DFT-PBEsol gives the BaSiSe3(0 0 1) surface in C2/m (thickness t = 16.0 Å) a computed smallest direct gap of 2.237 eV. MS1 gives the Mg2GeSi2O8(0 0 1) surface in C2/m (thickness t = 15.2 Å) a computed smallest direct gap of 3.051 eV. HSE12s+SOC gives the double perovskite Sr2LuBiO6(0 1 0) surface (thickness t = 8.9 Å) a computed smallest direct gap of 2.591 eV. HSEsol gives the orthorhombic silver indium sulfide(1 0 0) surface (thickness t = 7.0 Å) a computed smallest direct gap of 2.109 eV. When bulk AgInS2 (Pna21) is measured, the band gap is 2.01 eV (10 K, photoluminescence).